{"formula": "TaVN2", "sg": "P3m1", "case": "-3% biaxial strain in the (0001) plane", "xc": "DFT-LDA", "density of states within about 0.2 eV of the Fermi level [states/eV per atom]": 0.342, "mean Fermi velocity [10⁵ m/s]": 2.326}
{"formula": "BaCd3O4", "sg": "Pm-3m, #221", "xc": "r2SCAN meta-GGA", "density of states within about 0.2 eV of the Fermi level [states/eV per atom]": 0.107}
{"formula": "SnZnS2", "sg": "P4mm, #99", "xc": "vdW-DF-cx", "density of states within about 0.2 eV of the Fermi level [states/eV per atom]": 0.180, "mean Fermi velocity [10⁵ m/s]": 4.460}
{"formula": "TiCoSi", "sg": "P-62m, #189", "case": "+1% biaxial strain in the (0001) plane", "xc": "DFT (PBE)", "density of states within about 0.2 eV of the Fermi level [states/eV per atom]": 0.827, "energy relative to the unstrained cell [meV/atom]": 2.470, "mean in-plane stress, positive in tension [GPa]": 2.702}
{"formula": "Li2InHg", "sg": "Fm-3m", "case": "at 2 GPa", "xc": "r2SCAN meta-GGA", "density of states within about 0.2 eV of the Fermi level [states/eV per atom]": 0.266}
{"formula": "Hf3Ti3C4", "sg": "P3m1", "xc": "DFT-LDA", "density of states within about 0.2 eV of the Fermi level [states/eV per atom]": 0.408}
{"formula": "face-centered cubic Ru", "xc": "PW91", "density of states within about 0.2 eV of the Fermi level [states/eV per atom]": 1.028, "mean Fermi velocity [10⁵ m/s]": 7.133}
{"formula": "cubic ZrC", "xc": "DFT (PBE)", "density of states within about 0.2 eV of the Fermi level [states/eV per atom]": 0.150, "mean Fermi velocity [10⁵ m/s]": 5.603, "shear modulus (Hill average) [GPa]": 161.7, "Young's modulus (Hill average) [GPa]": 391.2, "elastic constant C11 [GPa]": 459.8, "elastic constant C12 [GPa]": 106.5, "lab value": "shear modulus = 164.5 GPa, Young's modulus = 400 GPa (298 K), C11 = 472 GPa (cubic, single crystal, 298 K), C12 = 100 GPa (roughly, at room temperature, from phonon dispersion curves)"}
{"formula": "half-Heusler MgCuSb", "case": "-0.75% biaxial strain in the (001) plane", "xc": "DFT (PBE)", "density of states within about 0.2 eV of the Fermi level [states/eV per atom]": 0.150, "mean Fermi velocity [10⁵ m/s]": 6.550, "energy relative to the unstrained cell [meV/atom]": 0.915, "mean in-plane stress, positive in tension [GPa]": -0.826}
{"formula": "TiFePdSi2", "sg": "I-4m2, #119", "case": "on the lattice of ZrFePdSi2", "xc": "DFT (PBE)", "density of states within about 0.2 eV of the Fermi level [states/eV per atom]": 0.714}
{"formula": "SnGe", "sg": "Imm2, #44", "xc": "DFT (PBE)", "remark": "doubtful", "density of states within about 0.2 eV of the Fermi level [states/eV per atom]": 0.131}
{"formula": "TaTeSe", "case": "nanosheet, +1.6% uniaxial strain in its plane, at right angles to a shortest lattice vector", "xc": "DFT (PBEsol)", "density of states within about 0.2 eV of the Fermi level [states/eV per atom]": 0.878, "energy relative to the unstrained cell [meV/atom]": 2.045, "uniaxial stress, positive in tension [N/m]": 1.393}
{"formula": "CsCl-type CoFe", "xc": "WC+SOC", "density of states within about 0.2 eV of the Fermi level [states/eV per atom]": 0.719, "mean Fermi velocity [10⁵ m/s]": 3.691, "largest spin moment on one atom [μB]": 2.785, "lab value": "ordered moment = 2.9 μB (for Fe)"}
{"formula": "CaY2CrO6", "sg": "R-3", "xc": "r2SCAN meta-GGA", "density of states within about 0.2 eV of the Fermi level [states/eV per atom]": 0.543, "spin polarisation near the Fermi level [%]": 100, "largest spin moment on one atom [μB]": 2.061}
{"formula": "BaTaO3", "sg": "Pm-3m", "case": "+3% biaxial strain in the (111) plane", "xc": "PW91", "density of states within about 0.2 eV of the Fermi level [states/eV per atom]": 0.259}
{"formula": "TaNbC", "sg": "P3m1, #156", "case": "+1.5% biaxial strain in the (0001) plane, other dimensions held", "xc": "DFT (PBE)", "density of states within about 0.2 eV of the Fermi level [states/eV per atom]": 0.303}